Computed values

Task: estimate the HSE06 result for rhombohedral VRuCoSi3 [R3m].
Answer: mean atomic volume 13.8 Å³/atom

Q: What does MACE-MPA-0 (machine-learned potential) give for trigonal LiIrSe2 [P-3m1]?
A: The mean atomic volume is 18.8 Å³/atom.

Q: What does r2SCAN give for tetragonal MgCrO4 (magnesium chromate(VI)) [I4_1/amd]?
A: The mean atomic volume is 11.3 Å³/atom.
Experimentally, MgCrO4 (Cmcm) has a volume of 11.78 Å³/atom (diffraction).

Q: What does SevenNet-0 (machine-learned potential) give for rhombohedral CsOsF6 (caesium hexafluoroosmate(V)) [R-3]?
A: The mean atomic volume is 19.0 Å³/atom.

Task: estimate the HSE03 result for tetragonal VRu2Zn [P4/mmm] (uniaxially strained by -0.5% along [110]).
Answer: mean atomic volume 13.2 Å³/atom

Task: estimate the vdW-DF3-opt1 result for La3P2S [P-3m1].
Answer: mean atomic volume 26.3 Å³/atom

Q: What does OFR2 give for orthorhombic BaCaLa2O5 [Immm]?
A: The mean atomic volume is 16.9 Å³/atom.

Task: estimate the r²SCAN-L result for orthorhombic Nb2PdSi2 [Immm] (uniaxially strained by +1.5% along [100]).
Answer: mean atomic volume 15.4 Å³/atom

Task: estimate the r2SCAN result for monoclinic Sr4GeTeI2 [P2/m].
Answer: mean atomic volume 38.9 Å³/atom

Task: estimate the PET-OMAD-S+D3(BJ) (machine-learned potential) result for orthorhombic BeZn4SeTe4 [Imm2] (under biaxial strain of +1.5% in the (001) plane).
Answer: mean atomic volume 24.9 Å³/atom

Task: estimate the PET-OMat-S (machine-learned potential) result for cubic Li4Cl3Br [Pm-3m].
Answer: mean atomic volume 18.0 Å³/atom

Task: estimate the PBEsol result for SrHgIn2Ge [I4mm] (-1.6% biaxial strain in the (110) plane).
Answer: mean atomic volume 25.6 Å³/atom